We ran DFT (PBE) on HfTiSi4 (Amm2, orthorhombic) and found that its mean density of states in a window of roughly ±0.2 eV centred on E_F is 0.221 states/eV per atom.

We ran PW91 on Pd3Fe (C2/m, monoclinic) and found that its mean density of states in a window of roughly ±0.2 eV centred on E_F is 0.914 states/eV per atom, its ⟨v_F⟩ is 3.340 10⁵ m/s, its spin polarisation of the electronic states near the Fermi level is -61.12 % and its maximum local spin moment is 3.077 Bohr magnetons. Experimentally, Pd3Fe (ordered AuCu3 type, Pm-3m) has an ordered moment of 2.73 μB (for Fe).

We ran DFT (PBE) on L10 PtPd ((001) biaxial strain, ε_∥ = +1.5%, ε_⊥ = 0) and found that its mean density of states in a window of roughly ±0.2 eV centred on E_F is 1.964 states/eV per atom, its ⟨v_F⟩ is 3.100 10⁵ m/s, its E_strained − E_unstrained is 9.406 meV atom⁻¹ and its mean in-plane stress σ_∥ (positive = tensile) is 6.137 GPa.

We ran DFT (PBE) on BiNiO2S (P4mm) and found that its mean density of states in a window of roughly ±0.2 eV centred on E_F is 0.631 states/eV per atom, its spin polarisation of the electronic states near the Fermi level is 11.92 % and its maximum local spin moment is 0.342 Bohr magnetons.

We ran PW91 on rhombohedral Bi (R-3m) (+3% uniaxial strain along [1-100], other dimensions held) (remark: doubtful) and found that its mean density of states in a window of roughly ±0.2 eV centred on E_F is 0.087 states/eV per atom.

When WMoN2 (P-3m1) (+2% biaxial strain in the (0001) plane, other dimensions held) is calculated with DFT (PBE), the mean density of states in a window of roughly ±0.2 eV centred on E_F is 0.473 states/eV per atom, the ⟨v_F⟩ is 6.834 10⁵ m/s and the mean in-plane stress σ_∥ (positive = tensile) is 14.44 GPa.

We ran DFT (PBEsol) on CoPdSi2 (Pmc21, orthorhombic) and found that its mean density of states in a window of roughly ±0.2 eV centred on E_F is 0.283 states/eV per atom.

When iron (Fe) (Fm-3m, cubic) ((001) biaxial strain, ε_∥ = +1.6%, ε_⊥ = 0) is calculated with DFT (PBE) (remark: doubtful), the mean density of states in a window of roughly ±0.2 eV centred on E_F is 1.824 states/eV per atom, the ⟨v_F⟩ is 3.388 10⁵ m/s, the E_strained − E_unstrained is 10.59 meV atom⁻¹ and the mean in-plane stress σ_∥ (positive = tensile) is 9.397 GPa.

When TaB (Fm-3m) is calculated with r2SCAN meta-GGA, the mean density of states in a window of roughly ±0.2 eV centred on E_F is 0.167 states/eV per atom and the ⟨v_F⟩ is 6.290 10⁵ m/s.

When a two-dimensional crystal of tin ditelluride (SnTe2) is calculated with r2SCAN meta-GGA, the mean density of states in a window of roughly ±0.2 eV centred on E_F is 0.347 states/eV per atom.

When ZrMoC2 (R-3m) (at 9 GPa) is calculated with MS2, the mean density of states in a window of roughly ±0.2 eV centred on E_F is 0.306 states/eV per atom and the ⟨v_F⟩ is 5.186 10⁵ m/s.

We ran r²SCAN+rVV10 on barium iron niobate (Ba2FeNbO6) (P4/mmm, tetragonal) ((110) biaxial strain, ε_∥ = -3%, ε_⊥ = 0) (remark: not the ground state) and found that its mean density of states in a window of roughly ±0.2 eV centred on E_F is 0.141 states/eV per atom, its spin polarisation of the electronic states near the Fermi level is -39.99 % and its maximum local spin moment is 3.939 Bohr magnetons.